DFT results

According to HSE06, In2VO4(AsO4) in Amm2 has a computed minimum direct band gap of 4.26 eV. When WTe2 (1T') is measured, the band gap is 0.06 eV (monolayer, film, epitaxial, approximate, spin-orbit gap, STS and ARPES). According to HSE06, tungsten ditelluride in R3m, no. 160 has a computed minimum direct band gap of 1.46 eV and a computed fundamental gap including spin–orbit effects of 0.96 eV. According to HSE06, CoTi3V4S14 in P3, no. 143 has a computed minimum direct band gap of 0.76 eV. According to HSE06, Na4TiTeSe3 in Pnma has a computed minimum direct band gap of 2.64 eV and a computed fundamental gap including spin–orbit effects of 2.54 eV. According to r²SCANh, Li6InN3 in P-1, no. 2 has a computed minimum direct band gap of 2.51 eV, a ρ_calc of 3.43 g cm⁻³ and an E_compound − E_competing phases of 30 meV per atom. According to HSE06, Na3Ga3As4O12 in F-43c, no. 219 has a computed minimum direct band gap of 5.32 eV. Experiment gives GdBiO3 (fluorite-type cubic, Fm-3m) a band gap of 2.25 eV (powder, UV-Vis diffuse reflectance). At the HSE06 level, GdBiO3 in R-3, no. 148 shows a computed minimum direct band gap of 3.89 eV and a computed fundamental gap including spin–orbit effects of 3.68 eV. At the r²SCANh level, CsPdSe in P21/c, no. 14 shows a computed minimum direct band gap of 0.99 eV, a computed fundamental gap including spin–orbit effects of 0.78 eV, a ρ_calc of 5.62 g cm⁻³ and an E_compound − E_competing phases of 36 meV per atom.